Computed values

formula & symmetry & case & method & result & experimental value \\
\hline
Pb4CdTeSe4 & I4/m, tetragonal & - & M05 & calculated smallest direct gap 2.017 eV & - \\
gadolinium oxyselenide (Gd2O2Se) & P-3m1, trigonal & - & MACE-MPA-0 (machine-learned potential) & volume 18.2 Å³ per atom & volume 17.81 Å³/atom (diffraction) \\
Sr2AgCuAs2 & P-6m2, hexagonal & - & SevenNet-0 (machine-learned potential) & elastic constant C44 19.34 GPa; Poisson's ratio (Hill average) 0.325; longitudinal speed of sound in a polycrystal 3.762 km/s; transverse speed of sound in a polycrystal 1.916 km/s; elastic Debye temperature 220.7 K & - \\
MgCu2GeTe4 & I-42m & - & vdW-DF-cx & volume 29.2 Å³ per atom & - \\
Sn3Pb3S2Se4 & C2 & - & GGA-PBEsol & calculated band gap 0.00 eV & - \\
TaAl2 & P6/mmm, hexagonal & same cell size and shape as ZrAl2 & r2SCAN meta-GGA & mean distance to the nearest neighbour 2.696 Å; mean distance from the Ta site to its 14 nearest neighbours 3.033 Å & - \\
Cs3PS3 & R3m, rhombohedral & - & r2SCAN meta-GGA & calculated smallest direct gap 2.848 eV & - \\
BaSrMgMoO6 & F-43m, cubic & under 15 GPa pressure & r2SCAN+SOC & volume 11.7 Å³ per atom & - \\
Ni2Co3Pd & P-6m2 & -1.5% biaxial strain in the (11-20) plane, other dimensions held & PET-OMat-S (machine-learned potential) & energy relative to the unstrained cell 6.920 meV/atom; mean in-plane stress, positive in tension -6.384 GPa & - \\
β-tellurium trioxide & - & under 4 GPa pressure & HSE06 hybrid DFT & calculated smallest direct gap 3.177 eV & - \\
Pb6CdSe7 & I4/mmm & - & HSE06 hybrid DFT & density 7.902 g/cm³; mean distance to the nearest neighbour 2.922 Å; lattice constant a 4.339 Å; lattice constant c 42.60 Å; mean distance from the Se site to its 6 nearest neighbours 3.060 Å & - \\
ZrSi2C3 & Imm2, orthorhombic & - & r2SCAN meta-GGA & calculated smallest direct gap 0.601 eV & - \\
Pt3Al & Pm-3m & - & MEAM (force field) & volume 14.5 Å³ per atom & - \\
Pd2Ag2Al & Fmmm, orthorhombic & - & HSE06 hybrid DFT & calculated band gap 0.00 eV & - \\
HfTaMg2 & P4/mmm, tetragonal & - & HSE06 hybrid DFT & density of states within about 0.2 eV of the Fermi level 0.734 states/eV per atom; mean Fermi velocity 3.914 10⁵ m/s & - \\
WCuIrRh & I-4m2, tetragonal & - & HSE06 hybrid DFT & formation energy -0.22 eV per atom & - \\